| crystal | symmetry | case | theory | remark | work function [eV] | measured |
|---|---|---|---|---|---|---|
| CGe₃(112̄0) surface | P6̄m2 | 9.0 Å film | r2SCAN meta-GGA | doubtful | 4.5 | - |
| Pd(111) surface | - | 11.2 Å film | DFT (PBE) | - | 5.2 | work function = 5.55 eV ((111) face) |
| AsBaFe₂P(100) surface | I4mm | 5.7 Å film | DFT (PBEsol) | doubtful | 3.7 | - |
| Cu₂HfP₂(0001) surface | P3̄m1 | 6.1 Å film | DFT (PBEsol) | doubtful | 4.3 | - |
| GeSSe | P2/m | nanosheet, 1 layer | DFT (PBEsol) | - | 5.7 | - |
| HfZrS2TeSe | - | sheet | DFT (PBEsol) | - | 5.3 | - |
| CoHf | - | film with its surfaces parallel to the (110) planes, about 9 Å thick, with Be for the outermost Hf | DFT (PBEsol) | - | 4.3 | - |
| Lu(0001) surface | P6₃/mmc | 16.1 Å film | r2SCAN+SOC | - | 3.5 | Lu (P63/mmc): work function = 3.3 eV (experimental value quoted from Michaelson's 1977 compilation) |
| simple cubic Ge | Pm-3m | (001) surface, 8.1 Å film | r2SCAN meta-GGA | - | 4.5 | Ge (diamond, Fd-3m): work function = 4.7 eV ((001) face, UPS) |
| PdTeSe | P21/c | (010) surface, 9.6 Å film | r2SCAN meta-GGA | - | 4.9 | - |
| S₄TaZr | - | neutral zirconium-site vacancy (VZr) in a sheet, 36-atom cell | DFT (PBEsol) | - | 5.5 | - |
| orthorhombic PtSi(010) surface | - | 5.5 Å film | DFT (PBEsol) | - | 4.8 | PtSi (Pnma): work function = 5.4 eV (300 K) |
| RuAl | - | (110) film, about 8 Å thick, with Ta for the outermost Al | DFT (PBEsol) | - | 5.1 | - |
| MnPtSb | - | film with its surfaces parallel to the (110) planes, about 11 Å thick, with Cu for the outermost Mn | DFT (PBE) | - | 4.6 | - |
| CdInLiNi(110) surface | F4̄3m | 6.8 Å film | PW91 | - | 3.8 | - |
| HfZrSi2 | P21/m | (010) surface, 7.6 Å film | DFT (PBE) | - | 3.6 | - |